{"formula": "NiCu₄Zn₄", "sg": "I4/mmm", "xc": "DFT-r2SCAN", "average volume per atom [Å³/atom]": 12.2}
{"formula": "AlZrO₂N", "sg": "P6₃/mmc", "xc": "DFT-HSE06", "average volume per atom [Å³/atom]": 10.7}
{"formula": "BaGeF₆", "sg": "R3̄m", "xc": "r2SCAN+rVV10", "average volume per atom [Å³/atom]": 13.6, "experimental value": "volume = 13.63 Å³/atom (diffraction)"}
{"formula": "V₅WSi₂", "sg": "P4̄", "xc": "DFT-r2SCAN", "average volume per atom [Å³/atom]": 13.6}
{"formula": "BiMg₂InTe₂", "sg": "P3m1", "xc": "r2SCAN+rVV10", "average volume per atom [Å³/atom]": 35.0}
{"formula": "CO2", "sg": "Pa-3", "xc": "r2SCAN+rVV10", "average volume per atom [Å³/atom]": 13.4, "experimental value": "volume = 14.82 Å³/atom (150 K, diffraction)"}
{"formula": "MgGa₃", "sg": "Pm3̄m", "xc": "DFT-r2SCAN", "average volume per atom [Å³/atom]": 17.8}
{"formula": "PaNbO₅", "sg": "Pnma", "case": "ISPIN = 1", "xc": "DFT-r2SCAN", "average volume per atom [Å³/atom]": 14.2}
{"formula": "Bi4Pt4O13", "sg": "F-43m", "xc": "DFT-r2SCAN", "average volume per atom [Å³/atom]": 13.1}
{"formula": "NbRuSb half-Heusler", "xc": "DFT-r2SCAN", "average volume per atom [Å³/atom]": 19.5}
{"formula": "ScTa3S6", "sg": "P6322", "xc": "DFT-HSE06", "average volume per atom [Å³/atom]": 18.6}
{"formula": "La3S4", "sg": "I-43d", "xc": "r2SCAN+rVV10", "average volume per atom [Å³/atom]": 23.7, "experimental value": "volume = 23.52 Å³/atom (diffraction)"}
{"formula": "SrLaOs2Ir2Si4", "sg": "P-4m2", "xc": "DFT-r2SCAN", "average volume per atom [Å³/atom]": 18.0}
{"formula": "KNbWO₆", "sg": "F4̄3m", "xc": "r2SCAN+U", "average volume per atom [Å³/atom]": 13.2}
{"formula": "α-Zn₃(PO₄)₂", "xc": "DFT-PBEsol", "average volume per atom [Å³/atom]": 13.1, "experimental value": "volume = 12.80 Å³/atom (diffraction)"}
{"formula": "Rb₄La₂BiSbF₁₆", "sg": "P1", "xc": "DFT-r2SCAN", "average volume per atom [Å³/atom]": 16.9}